Computed values

compound & symmetry & system & method & remark & result & experiment \\
\hline
TaNbAl & I4mm, no. 107 & - & DFT (r2SCAN) & - & theoretical density 9.589 g/cm3; mean nearest-neighbour distance 2.834 angstrom; lattice parameter along the a axis 3.429 angstrom; c lattice constant 8.861 angstrom; ⟨dNN⟩ (Al site, 10-fold coordination) 2.864 angstrom & - \\
Lu2SbO2 & I4/mmm, no. 139 & - & DFT (r2SCAN) & - & theoretical density 9.084 g/cm3; mean nearest-neighbour distance 2.425 angstrom; lattice parameter along the a axis 3.761 angstrom; c lattice constant 13.02 angstrom; ⟨dNN⟩ (Lu site, 4-fold coordination) 2.173 angstrom & - \\
Ga3BP3Sb & Amm2, no. 38 & - & hybrid DFT (HSE06) & - & theoretical density 4.563 g/cm3; mean nearest-neighbour distance 2.207 angstrom; lattice parameter along the a axis 3.821 angstrom; unit-cell parameter b 7.608 angstrom; c lattice constant 10.88 angstrom; mean Ga–neighbor distance (4 nearest neighbors) 2.402 angstrom & - \\
lithium thiophosphate & I-42m, no. 121 & - & DFT (r2SCAN) & - & theoretical density 1.913 g/cm3; mean nearest-neighbour distance 2.201 angstrom; lattice parameter along the a axis 5.566 angstrom; c lattice constant 10.09 angstrom; ⟨dNN⟩ (Li site, 4-fold coordination) 2.449 angstrom & - \\
Be3Cd2Zn2Te7 & R3m & - & DFT (r2SCAN) & - & theoretical density 5.448 g/cm3; mean nearest-neighbour distance 2.551 angstrom; lattice parameter along the a axis 4.260 angstrom; c lattice constant 74.22 angstrom; average first-shell bond length around the Te site 2.593 angstrom & - \\
Pb3HgSTe3 & R3m & - & DFT (r2SCAN) & - & theoretical density 8.283 g/cm3; mean nearest-neighbour distance 3.096 angstrom; lattice parameter along the a axis 4.453 angstrom; c lattice constant 43.33 angstrom; ⟨dNN⟩ (Hg site, 6-fold coordination) 3.079 angstrom & - \\
ZrTiCl4F2 & I4/mmm, no. 139 & - & DFT (r2SCAN) & - & theoretical density 2.652 g/cm3; mean nearest-neighbour distance 2.245 angstrom; lattice parameter along the a axis 7.025 angstrom; c lattice constant 8.092 angstrom; mean F–neighbor distance (2 nearest neighbors) 2.023 angstrom; mean Cl–neighbor distance (2 nearest neighbors) 2.484 angstrom & - \\
ZrIrZnIn & F-43m, no. 216 & uniaxial [110] strain of +2% & DFT (r2SCAN) & - & theoretical density 11.07 g/cm3; mean nearest-neighbour distance 2.818 angstrom; d_min(In–first shell) 2.818 angstrom; longest In bond length in the first coordination shell 2.838 angstrom; avg. transverse strain εT -0.814 % & - \\
HfAs2O6F2 & P-3m1, no. 164 & - & HSE06+D3 & - & theoretical density 4.554 g/cm3; mean nearest-neighbour distance 1.697 angstrom; lattice parameter along the a axis 5.643 angstrom; ⟨dNN⟩ (As site, 4-fold coordination) 1.665 angstrom & - \\
SnHf3O8 & Immm, no. 71 & - & DFT (r2SCAN) & - & theoretical density 8.681 g/cm3; mean nearest-neighbour distance 2.075 angstrom; lattice parameter along the a axis 6.434 angstrom; unit-cell parameter b 6.803 angstrom; c lattice constant 6.837 angstrom; ⟨dNN⟩ (Hf site, 6-fold coordination) 2.088 angstrom & - \\
FrCsRb2Pt2H4 & Amm2, no. 38 & - & hybrid DFT (HSE06) & - & theoretical density 5.914 g/cm3; mean nearest-neighbour distance 2.231 angstrom; lattice parameter along the a axis 6.273 angstrom; unit-cell parameter b 6.314 angstrom; c lattice constant 13.06 angstrom; mean Fr–neighbor distance (5 nearest neighbors) 3.160 angstrom & - \\
Fe7Ga & Fm-3m & - & DFT (r2SCAN) & - & theoretical density 7.852 g/cm3; mean nearest-neighbour distance 2.582 angstrom; lattice parameter along the a axis 7.304 angstrom; ⟨dNN⟩ (Fe site, 12-fold coordination) 2.582 angstrom & - \\
zinc diarsenide & P-3m1, no. 164 & - & DFT-PBEsol & - & theoretical density 6.475 g/cm3; mean nearest-neighbour distance 2.629 angstrom; lattice parameter along the a axis 3.637 angstrom; c lattice constant 4.819 angstrom; ⟨dNN⟩ (Zn site, 6-fold coordination) 2.658 angstrom & ZnAs2 (P21/c): density 5.08 g/cm³ \\
GaY4N5 & Imm2 & - & DFT (r2SCAN) & - & theoretical density 4.918 g/cm3; mean nearest-neighbour distance 2.156 angstrom; lattice parameter along the a axis 3.637 angstrom; unit-cell parameter b 18.48 angstrom; c lattice constant 4.977 angstrom; ⟨dNN⟩ (Y site, 4-fold coordination) 2.263 angstrom & - \\
CsPbInCl6 & P312 & -0.8% uniaxial strain along [11-20] & hybrid DFT (HSE06) & - & theoretical density 3.263 g/cm3; mean nearest-neighbour distance 2.689 angstrom; d_min(Pb–first shell) 2.898 angstrom; longest Pb bond length in the first coordination shell 2.912 angstrom; avg. transverse strain εT 0.347 % & - \\
ordered Mg0.4Cd0.6Te & R-3m, no. 166 & - & DFT (r2SCAN) & - & theoretical density 6.182 g/cm3; mean nearest-neighbour distance 3.008 angstrom; lattice parameter along the a axis 4.267 angstrom; c lattice constant 52.32 angstrom; ⟨dNN⟩ (Te site, 6-fold coordination) 3.019 angstrom & - \\
In3AlTe6 & Cm & - & r²SCAN+D3(BJ) & - & theoretical density 5.776 g/cm3; mean nearest-neighbour distance 2.766 angstrom; lattice parameter along the a axis 7.412 angstrom; unit-cell parameter b 4.228 angstrom; c lattice constant 21.02 angstrom; angle β between the conventional lattice vectors a and c 97.11 degrees & - \\
iron diboride & P6/mmm, no. 191 & - & DFT-PBEsol & - & theoretical density 6.079 g/cm3; mean nearest-neighbour distance 1.900 angstrom; lattice parameter along the a axis 3.034 angstrom; c lattice constant 2.655 angstrom; ⟨dNN⟩ (Fe site, 12-fold coordination) 2.198 angstrom & a = 3.045, c = 3.035 Å (diffraction) \\
double perovskite Sr2AlTaO6 & Fm-3m & +1.2% uniaxial strain along [001] & hybrid DFT (HSE06) & - & theoretical density 6.724 g/cm3; mean nearest-neighbour distance 2.087 angstrom; d_min(Al–first shell) 1.904 angstrom; longest Al bond length in the first coordination shell 1.949 angstrom; avg. transverse strain εT -0.322 % & - \\
K3BiF6 & R3, no. 146 & - & DFT (r2SCAN) & - & theoretical density 3.716 g/cm3; mean nearest-neighbour distance 2.371 angstrom; lattice parameter along the a axis 6.551 angstrom; c lattice constant 15.88 angstrom; mean K–neighbor distance (6 nearest neighbors) 2.660 angstrom & - \\
MoWO4Cl4 & Pm, no. 6 & - & r²SCAN+rVV10 & - & theoretical density 3.407 g/cm3; mean nearest-neighbour distance 1.960 angstrom; lattice parameter along the a axis 3.888 angstrom; unit-cell parameter b 7.936 angstrom; c lattice constant 7.672 angstrom; angle β between the conventional lattice vectors a and c 90.07 degrees & - \\
magnesium orthostannate & Pbam, no. 55 & - & DFT (r2SCAN) & - & theoretical density 4.952 g/cm3; mean nearest-neighbour distance 2.029 angstrom; lattice parameter along the a axis 5.140 angstrom; unit-cell parameter b 9.836 angstrom; c lattice constant 3.068 angstrom; minimum distance from Sn to any other atom 2.069 angstrom & Mg2SnO4 (Fd-3m): density 4.74 g/cm³ \\
YGa3N4 & I-42m, no. 121 & - & DFT (r2SCAN) & - & theoretical density 5.716 g/cm3; mean nearest-neighbour distance 1.995 angstrom; lattice parameter along the a axis 4.738 angstrom; c lattice constant 9.167 angstrom; ⟨dNN⟩ (Y site, 4-fold coordination) 2.219 angstrom & - \\
Cd5S3SeTe & R3m & - & DFT (r2SCAN) & - & theoretical density 5.150 g/cm3; mean nearest-neighbour distance 2.593 angstrom; lattice parameter along the a axis 4.287 angstrom; c lattice constant 52.55 angstrom; ⟨dNN⟩ (Cd site, 4-fold coordination) 2.630 angstrom & - \\
BeCdZn2Te4 & R3m, no. 160 & - & DFT (r2SCAN) & - & theoretical density 5.521 g/cm3; mean nearest-neighbour distance 2.599 angstrom; lattice parameter along the a axis 4.311 angstrom; c lattice constant 42.74 angstrom; ⟨dNN⟩ (Te site, 4-fold coordination) 2.655 angstrom & - \\
SrSn3Se4 & Cmmm, no. 65 & - & DFT (r2SCAN) & - & theoretical density 5.545 g/cm3; mean nearest-neighbour distance 3.038 angstrom; lattice parameter along the a axis 8.643 angstrom; unit-cell parameter b 12.21 angstrom; c lattice constant 4.312 angstrom; ⟨dNN⟩ (Sr site, 6-fold coordination) 3.079 angstrom & - \\
InAl2Ga2PAs4 & Cm & - & hybrid DFT (HSE06) & - & theoretical density 4.529 g/cm3; mean nearest-neighbour distance 2.444 angstrom; lattice parameter along the a axis 13.43 angstrom; unit-cell parameter b 4.044 angstrom; c lattice constant 9.920 angstrom; angle β between the conventional lattice vectors a and c 119.6 degrees & - \\
AlBSb2 & P-4m2 & - & DFT-PBEsol & - & theoretical density 5.034 g/cm3; mean nearest-neighbour distance 2.413 angstrom; lattice parameter along the a axis 3.978 angstrom; c lattice constant 5.865 angstrom; ⟨dNN⟩ (Sb site, 2-fold coordination) 2.348 angstrom & - \\
Pt5Ga & C2/m, no. 12 & - & DFT (r2SCAN) & - & theoretical density 19.14 g/cm3; mean nearest-neighbour distance 2.680 angstrom; lattice parameter along the a axis 11.98 angstrom; unit-cell parameter b 2.822 angstrom; c lattice constant 5.553 angstrom; angle β between the conventional lattice vectors a and c 105.1 degrees & - \\
RbNaLi2Te2 & P4mm, no. 99 & - & DFT (r2SCAN) & - & theoretical density 3.427 g/cm3; mean nearest-neighbour distance 3.007 angstrom; lattice parameter along the a axis 4.678 angstrom; c lattice constant 8.360 angstrom; ⟨dNN⟩ (Te site, 4-fold coordination) 2.835 angstrom & - \\
MnRh & Pm-3m, no. 221 & - & DFT (r2SCAN) & not the ground state & theoretical density 9.333 g/cm3; mean nearest-neighbour distance 2.632 angstrom; lattice parameter along the a axis 3.040 angstrom; ⟨dNN⟩ (Rh site, 12-fold coordination) 2.768 angstrom & a = 3.051 Å (CsCl type (B2), X-ray diffraction) \\
Au2CaGeSe2Te2 & C2, no. 5 & - & DFT (r2SCAN) & doubtful: the cells may differ in a second way, such as a distortion that only some of them made, so their differences needn't come from the stated change & theoretical density 6.327 g/cm3; lattice parameter along the a axis 13.76 angstrom; unit-cell parameter b 5.774 angstrom; c lattice constant 6.824 angstrom; angle β between the conventional lattice vectors a and c 117.1 degrees & - \\